At the r²SCAN+U+rVV10 level, MgNi4O8 (0001) (space group R-3m, No. 166) (remark: about 1.9 eV more on a face of like energy; a learned potential puts a cut that couldn't be used 0.11 J/m² lower) shows a χ (semilocal DFT) of 3.73 eV and a semi-local DFT ionization potential (IP) of 4.48 eV.
At the r²SCAN+rVV10 level, the (001) surface of Sr4BiO7 (space group P21) (remark: about 0.9 eV more on a face of like energy) shows a χ (semilocal DFT) of 3.16 eV and a semi-local DFT ionization potential (IP) of 4.30 eV.
In the lab, GaS (P63/mmc) shows an ionisation energy of 6.5 eV (ultraviolet photoemission in ultrahigh vacuum). At the r²SCAN+rVV10 level, hexagonal GaS (0001) shows a χ (semilocal DFT) of 4.01 eV and a semi-local DFT ionization potential (IP) of 5.85 eV.
At the r2SCAN meta-GGA level, O6Se2Te (001) (space group P21/c, No. 14) (remark: the crystal distorts in a learned potential) shows a χ (semilocal DFT) of 3.85 eV and a semi-local DFT ionization potential (IP) of 6.11 eV.
According to r²SCAN+rVV10, K2S2SeTi (11-1) (space group C2/c, No. 15) (remark: about 0.6 eV more on a face of like energy; the crystal distorts in a learned potential) has a χ (semilocal DFT) of 3.20 eV and a semi-local DFT ionization potential (IP) of 4.60 eV.
At the r²SCAN+rVV10 level, F7HfNi (001) (space group P212121, No. 19) shows a χ (semilocal DFT) of 9.46 eV and a semi-local DFT ionization potential (IP) of 10.22 eV.
At the r²SCAN+rVV10 level, the (001) surface of HgCdZn(SH)S2Cl (space group Pm) (remark: from the mean of two unlike faces) shows a χ (semilocal DFT) of 4.58 eV and a semi-local DFT ionization potential (IP) of 6.40 eV.
According to r2SCAN meta-GGA, BiNb3O9 (10-1) (space group P21/m, No. 11) (remark: about 0.7 eV more on a face of like energy; the crystal distorts in a learned potential) has a χ (semilocal DFT) of 3.91 eV and a semi-local DFT ionization potential (IP) of 6.53 eV.
According to r²SCAN+rVV10, Al2KNaS2Te2 (001) (space group P-1, No. 2) has a χ (semilocal DFT) of 2.54 eV and a semi-local DFT ionization potential (IP) of 5.32 eV.
At the r2SCAN meta-GGA level, Cs2F4Sn (100) (space group Fmm2, No. 42) (remark: the crystal distorts in a learned potential) shows a χ (semilocal DFT) of 1.23 eV and a semi-local DFT ionization potential (IP) of 5.10 eV.
According to r²SCAN+rVV10, Nb5O30V7 (001) (space group P2, No. 3) (remark: a learned potential puts a cut that couldn't be used 0.80 J/m² lower) has a χ (semilocal DFT) of 6.35 eV and a semi-local DFT ionization potential (IP) of 8.37 eV.
According to r²SCAN+rVV10, the (001) surface of K4Ba8SbAs3O4 (space group Pm) has a χ (semilocal DFT) of 0.55 eV and a semi-local DFT ionization potential (IP) of 1.89 eV.
According to r2SCAN meta-GGA, BaK2O4Ra2 (001) (space group C2/m, No. 12) has a χ (semilocal DFT) of 0.61 eV and a semi-local DFT ionization potential (IP) of 2.18 eV.
According to r²SCAN+rVV10, Ag2GeSTe2 (100) (space group Cmc21, No. 36) has a χ (semilocal DFT) of 4.51 eV and a semi-local DFT ionization potential (IP) of 4.90 eV.
At the r²SCAN+rVV10 level, Au2BeO4 (001) (space group I41/amd, No. 141) shows a χ (semilocal DFT) of 6.18 eV and a semi-local DFT ionization potential (IP) of 7.68 eV.
At the r²SCAN+rVV10 level, CdGeHgS4 (010) (space group Pc, No. 7) shows a χ (semilocal DFT) of 4.51 eV and a semi-local DFT ionization potential (IP) of 6.34 eV.
According to r²SCAN+rVV10, MgPo (110) (space group F-43m, No. 216) has a χ (semilocal DFT) of 3.93 eV and a semi-local DFT ionization potential (IP) of 5.67 eV.
Experiment gives CdSe (phase not stated) an ionisation energy of 6.62 eV (single crystal, (110) face, 1x1 surface). Experiment gives CdSe (wurtzite, P63mc) an electron affinity of 4.95 eV (300 K). At the r²SCAN+rVV10 level, the (110) surface of zinc-blende CdSe (space group F-43m) shows a χ (semilocal DFT) of 4.86 eV and a semi-local DFT ionization potential (IP) of 5.94 eV.
At the r²SCAN+rVV10 level, F4NaTl (101) (space group P4/mmm, No. 123) shows a χ (semilocal DFT) of 6.49 eV and a semi-local DFT ionization potential (IP) of 9.18 eV.
As measured, SrTe (Fm-3m) has an electron affinity of 2.4 eV (temperature dependence of conductivity and thermionic emission). At the r²SCAN+rVV10 level, rock-salt SrTe (100) (space group Fm-3m, No. 225) shows a χ (semilocal DFT) of 2.65 eV and a semi-local DFT ionization potential (IP) of 4.73 eV.
At the r2SCAN meta-GGA level, the (10-10) surface of LuBi3O6 (space group R-3) (remark: a learned potential puts a cut that couldn't be used 0.12 J/m² lower) shows a χ (semilocal DFT) of 2.13 eV and a semi-local DFT ionization potential (IP) of 5.03 eV.
At the r²SCAN+rVV10 level, BeP2 (11-1) (space group C2/c, No. 15) shows a χ (semilocal DFT) of 4.09 eV and a semi-local DFT ionization potential (IP) of 5.10 eV.
At the r²SCAN+rVV10 level, Br4CsNbS (100) (space group C2, No. 5) shows a χ (semilocal DFT) of 5.06 eV and a semi-local DFT ionization potential (IP) of 6.99 eV.
According to r²SCAN+rVV10, the (01-12) surface of InNb4Te4Se4 (space group R3m) has a χ (semilocal DFT) of 4.80 eV and a semi-local DFT ionization potential (IP) of 5.24 eV.
According to r²SCAN+rVV10, BaO4Ra (301) (space group Pnma, No. 62) (remark: about 0.5 eV more on a face of like energy) has a χ (semilocal DFT) of 0.70 eV and a semi-local DFT ionization potential (IP) of 4.14 eV.
At the r2SCAN meta-GGA level, the (11-20) surface of Ba2SrTi2O7 (space group R-3m) shows a χ (semilocal DFT) of 2.10 eV and a semi-local DFT ionization potential (IP) of 6.05 eV.
According to r²SCAN+rVV10, AlO14P4V (1-10) (space group P-1, No. 2) has a χ (semilocal DFT) of 8.01 eV and a semi-local DFT ionization potential (IP) of 9.65 eV.
At the r²SCAN+rVV10 level, ClErMoO4 (001) (space group C2/m, No. 12) (remark: 4f levels left out) shows a χ (semilocal DFT) of 5.33 eV and a semi-local DFT ionization potential (IP) of 8.22 eV.
According to r²SCAN+rVV10, rock-salt NSc (100) has a χ (semilocal DFT) of 3.52 eV and a semi-local DFT ionization potential (IP) of 3.82 eV.
According to r²SCAN+rVV10, the (001) surface of Li6Nb5WOF35 (space group P1) has a χ (semilocal DFT) of 5.51 eV and a semi-local DFT ionization potential (IP) of 10.29 eV.
At the r²SCAN+rVV10 level, the (10-12) surface of Sr3Al3TaSi2O14 (space group P321) (remark: a learned potential puts a cut that couldn't be used 0.46 J/m² lower) shows a χ (semilocal DFT) of 1.15 eV and a semi-local DFT ionization potential (IP) of 6.44 eV.
At the r²SCAN+rVV10 level, the (010) surface of InCrNbO7 (space group P-1) (remark: about 1.0 eV more on a face of like energy) shows a χ (semilocal DFT) of 5.08 eV and a semi-local DFT ionization potential (IP) of 7.90 eV.